Calculated properties

We ran r2SCAN, Reuss's bound at 300 K on tetragonal BeSiP<sub>2</sub> (space group I-42d) and found that its Reuss bulk modulus at 300 K by r2SCAN is 96.8 GPa.

When trigonal Mg<sub>2</sub>Si<sub>2</sub>C<sub>2</sub>O<sub>3</sub> (space group P-3m1) is calculated with r2SCAN meta-GGA, the density is 3.35 g/cm³, the energy above competing phases is 82 meV/atom and the cohesive energy is 5.93 eV/atom.

Experimentally, Ag2SiO3 (P212121) has a volume of 13.35 Å³/atom (diffraction). We ran r2SCAN meta-GGA on orthorhombic Ag<sub>2</sub>SiO<sub>3</sub> (space group Cmc2<sub>1</sub>) and found that its volume is 13.4 Å³/atom.

We ran r2SCAN meta-GGA on cubic Ta<sub>2</sub>WRu(211) surface (space group Fm-3m) and found that its work function is 4.03 eV.

When hexagonal K<sub>3</sub>ReN<sub>3</sub> (space group P6<sub>3</sub>/m) is calculated with HSE06 hybrid DFT, the calculated band gap is 1.19 eV.

When rhombohedral Bi<sub>2</sub>OF<sub>4</sub> (space group R-3m) is calculated with HSE06+D3, the calculated band gap is 5.29 eV.

We ran r2SCAN meta-GGA on orthorhombic ReOs<sub>2</sub>GaGe<sub>4</sub> (space group Pnn2) (temperature: 300) and found that its lattice thermal conductivity along c at 300 K by the Boltzmann equation in r2SCAN is 1.64 W/(m K).

We ran r2SCAN+rVV10 on In4P2Te3 (space group Imm2) and found that its magnetic moment is 0.00 μB/atom.

We ran r2SCAN+U on Cu3HfTa3O11 (space group R-3c) and found that its volume is 11.9 Å³/atom.

We ran r2SCAN+rVV10, with independent particles on orthorhombic WPt (space group Pmma) and found that its film's extinction coefficient k at 248 nm is 3.39 and its film's refractive index n at 248 nm is 2.35.

When monoclinic RhTe<sub>3</sub> (space group P2<sub>1</sub>/c) (gap: HSE06, wavelength: 365, period: 100, width: 30, height: 150) is calculated with Meep, on r2SCAN+rVV10 with the gap of HSE06, the wire-grid extinction ratio at 365 nm is 38.8 dB and the wire-grid transmittance at 365 nm is 65 %.

We ran r2SCAN meta-GGA on monoclinic SrTi<sub>2</sub>O<sub>5</sub> (space group C2) and found that its formation energy is -3.37 eV/atom.

When tetragonal AuCl (space group I4<sub>1</sub>/amd) is calculated with r2SCAN meta-GGA, the magnetic moment is 0.00 μB/atom.

We ran r2SCAN meta-GGA on Mg4Se3S (space group P-43m) and found that its density is 3.00 g/cm³, its energy above competing phases is 17 meV/atom and its cohesive energy is 3.68 eV/atom.

We ran Boltzmann equation in r2SCAN, with Si's mass set to 50.4 on GaSi2PO2N4 (space group P1) (temperature: 300, mass of: Si, mass: 50.4) and found that its mean lattice thermal conductivity at 300 K by the Boltzmann equation in r2SCAN, with one element's mass changed is 41.59 W/(m K), its lattice thermal conductivity in its best direction at 300 K by the Boltzmann equation in r2SCAN, with one element's mass changed is 45.86 W/(m K), its lattice thermal conductivity in its worst direction at 300 K by the Boltzmann equation in r2SCAN, with one element's mass changed is 35.33 W/(m K), its ratio of the best direction's lattice thermal conductivity to the worst's at 300 K by the Boltzmann equation in r2SCAN, with one element's mass changed is 1.30, its mean lattice thermal conductivity with one isotope of each element at 300 K by the Boltzmann equation in r2SCAN, with one element's mass changed is 42.10 W/(m K) and its mean width of the phonons, as a share of their frequency, at 300 K by the Boltzmann equation in r2SCAN, with one element's mass changed is 0.59 %.

When PdAu3S8 (space group P2/m) is calculated with vdW-DF-cx, the density is 6.85 g/cm³, the energy above competing phases is 95 meV/atom and the states at Fermi level is 0.41 per eV per atom.

When rhombohedral Y<sub>4</sub>BiPdSe<sub>3</sub> (space group R3m) is calculated with r2SCAN+rVV10, the bulk modulus is 81 GPa.

When rhombohedral Bi<sub>2</sub>SnS<sub>4</sub> (space group R-3m) (wavelength: 940, thickness: 800, diameter: 10, bias: 2.8, gap: HSE06, bands: hse06) is calculated with HSE06, with r2SCAN's spin-orbit correction, the calculated band gap in the photodiode is 0.53 eV.

We ran HSE06 hybrid DFT on CaV2O6 (space group Pmn21) and found that its calculated least direct gap is 2.24 eV, its density is 3.37 g/cm³ and its energy above competing phases is 144 meV/atom.

As measured, TiO2 (anatase, I41/amd) has a refractive index of 2.52 (powder, pigment). As measured, TiO2 (rutile, P42/mnm) has a size of the birefringence of 0.287 (visible). When orthorhombic TiO<sub>2</sub> (space group Pbcn) (gap: HSE06, wavelength: 589, thickness: 500) is calculated with an independent-particle absorption spectrum (r2SCAN, shifted to HSE06's gap), the calculated height of the onset of absorption above the band gap is 0.18 eV, the refractive index at 589 nm is 2.54 and the birefringence at 589 nm is 0.111.

When rhombohedral Li<sub>2</sub>Zr<sub>2</sub>N<sub>3</sub> (space group R-3m) is calculated with r2SCAN+rVV10, the bulk modulus is 172 GPa.

We ran r2SCAN meta-GGA on W8N (space group Fmm2) and found that its density is 18.69 g/cm³, its energy above competing phases is 73 meV/atom, its cohesive energy is 7.65 eV/atom and its states at Fermi level is 0.45 per eV per atom.

When trigonal TlSn<sub>2</sub>PTe<sub>2</sub> (space group P-3m1) is calculated with r2SCAN+rVV10, the formation energy is -0.18 eV/atom.

When monoclinic IrSiS(100) surface (space group P2<sub>1</sub>/c) is calculated with r2SCAN+rVV10, the surface energy is 1.06 J/m2.

When CdZn3Te4 (space group I-42m) (carriers: electrons) is calculated with full matrix elements in PBEsol, on HSE06's bands, the electron mobility from full matrix elements is 1300 cm²/(V s).

We ran r2SCAN meta-GGA on the (10-1) surface of BaLaN4 (space group C2) and found that its work function is 1.60 eV.

When CsRbHfMoN4 (space group P213) is calculated with r2SCAN meta-GGA, the formation energy is -0.94 eV/atom.

We ran r2SCAN meta-GGA on tetragonal PrB<sub>2</sub>C<sub>2</sub>(001) surface (space group P4/mbm) and found that its surface energy is 1.59 J/m2.

When TlNbS3 (space group Pnma) (temperature: 600, bands: hse06, doping: 19) is calculated with Boltzmann transport with scattering in proportion to the density of states (r2SCAN's bands fitted to HSE06's, with spin-orbit coupling), the Seebeck coefficient with 10¹⁹ electrons per cm³ at 600 K, with scattering in proportion to the density of states is -400 μV/K and the Seebeck coefficient with 10¹⁹ holes per cm³ at 600 K, with scattering in proportion to the density of states is 388 μV/K.

When hexagonal KNaLiAs (space group P6<sub>3</sub>mc) is calculated with r2SCAN meta-GGA, the calculated band gap is 0.47 eV.

We ran r2SCAN meta-GGA on trigonal V<sub>2</sub>Os<sub>6</sub>C (space group P-3m1) and found that its shear modulus is 226 GPa and its Young's modulus is 565 GPa.

We ran r2SCAN meta-GGA on Zr3RhIr2In3 (space group P-62m) (remark: the magnetic order is undecided) and found that its magnetic moment is 0.03 μB/atom.